DFT results

orthorhombic W$_2$IrNi (Pmm2, no. 25), ε_[100] = +3%, uniaxial by r2SCAN+SOC (remark: doubtful) => energy relative to the unstrained cell 17.23 meV/atom
orthorhombic CuSiO$_3$ (Pmma, no. 51) by rVV10 (remark: not the ground state) => volume 12 Å³ per atom [lab value: CuSiO3 (R-3): volume = 15.50 Å³/atom (diffraction)]
CsBiS2 (R3m) by mBJ => calculated smallest direct gap 2.320 eV [lab value: CsBiS2 (β, CsSbS2 type, P21/c): band gap = 1.43 eV]
KCu2VO4 (I-42m) by r2SCAN+rVV10 => volume 12 Å³ per atom
monoclinic InAl$_4$GaN$_6$ (Cm, no. 8) by HSE12s => calculated band gap 4.3 eV
hexagonal ordered In$_{0.25}$Al$_{0.75}$Se (P6$_3$mc, no. 186) by r2SCAN+D3(BJ) => mean electron effective mass 0.50 electron masses
MgSiPAs (I212121) by PBEsol => transverse speed of sound in a polycrystal 3.134 km/s, elastic Debye temperature 372.6 K
Al4SiC4 (P63mc), +1.5% biaxial strain in the (0001) plane by DD-PBE0 => calculated band gap 2.0 eV [lab value: unstrained Al4SiC4 (hexagonal wurtzite-type Al4SiC4, P63mc): band gap = 2.5 eV (phase modulated spectroscopic ellipsometry)]
Bi2Te3 (C2/m) by r2SCAN+D3(BJ) => lattice constant a 7.609 Å, lattice constant b 4.391 Å, lattice constant c 10.78 Å, density 7.599 g/cm³, mean distance to the nearest neighbour 3.097 Å, mean distance from Te to its 3 nearest neighbours 3.124 Å [lab value: Bi2Te3 (tellurobismuthite, Bi2Te2S type, R-3m): density = 7.862 g/cm³ (298 K, X-ray diffraction)]
hexagonal ScHfN (P$\bar{6}$m2, no. 187) by HSE06 => density of states within about 0.2 eV of the Fermi level 0.232 states/eV per atom
rhombohedral Tl$_3$VSe$_3$S (R3m, no. 160) by r2SCAN => static dielectric constant 22
tetragonal Mg$_2$AuAlTe$_4$ (I$\bar{4}$2m, no. 121) by PBEsol => elastic Debye temperature 176.8 K
Mg2Zn2STe3 (Pmm2) by PBEsol => volume 28 Å³ per atom
tetragonal LuScV$_2$O$_8$ (I$\bar{4}$m2, no. 119) by CHGNet 0.3.0 (machine-learned potential) => shear modulus (Hill average) 36.06 GPa, Young's modulus (Hill average) 99.32 GPa, elastic constant C11 211.6 GPa, elastic constant C12 77.69 GPa, elastic constant C13 98.35 GPa, elastic constant C33 248.7 GPa
chalcopyrite CuInTe$_2$ by r2SCAN => lowest optical phonon at the zone centre (negative if imaginary) 51.29 cm⁻¹, mean lattice thermal conductivity at 300 K 7.797 W/(m K), lattice thermal conductivity across the c axis at 300 K 7.790 W/(m K), lattice thermal conductivity along the c axis at 300 K 7.811 W/(m K), mean lattice thermal conductivity at 300 K with a single isotope of each element 7.893 W/(m K) [lab value: thermal conductivity = 6.12 W/(m K) (polycrystal, 295 K, laser flash), thermal conductivity = 5.9 W/(m K) (300 K, less the electrons' part, lattice part), thermal conductivity = 4.9 W/(m K) (chalcopyrite, 300 K)]
monoclinic HfZrSe$_2$Te$_2$ (P2/m, no. 10) by LDA (VWN) => density of states within about 0.2 eV of the Fermi level 0.192 states/eV per atom